HSE gives Ce₂Ac₃UN₆ (C2/m) a theoretical band gap of 0.00 eV.
r²SCAN gives BaY₂ZnS₅ (I4/mcm) a theoretical band gap of 1.51 eV.
In experiments on NaYbS2 (R-3m), the band gap is 2.7 eV (optical absorption). HSE gives NaYbS2 (R-3m) a theoretical band gap of 2.24 eV.
r²SCAN predicts that Sc₂Ir₃Al (Cmmm) has a theoretical band gap of 0.00 eV.
HSE predicts that Rb₃Sr(BO₃)₂ (P3̄m1) has a theoretical band gap of 0.00 eV.
r²SCAN gives Mg5Sn2 (Cmcm) a theoretical band gap of 0.00 eV.
HSE gives KAl(BH₄)₄ (Fddd) a theoretical band gap of 7.96 eV.
HSE predicts that Ni₂PdPt₂ (C2/m) has a theoretical band gap of 0.00 eV.
HSE predicts that K₃Ca(CO₃)(PO₄) (P2₁/m) has a theoretical band gap of 6.18 eV.
r²SCAN+U predicts that LiCoPaO₄ (Imma) has a theoretical band gap of 3.06 eV.
r²SCAN gives Li₃Ni₃Sn₂ (R3m) a theoretical band gap of 0.00 eV.
HSE predicts that RbSeH (P21/m) has a theoretical band gap of 3.69 eV.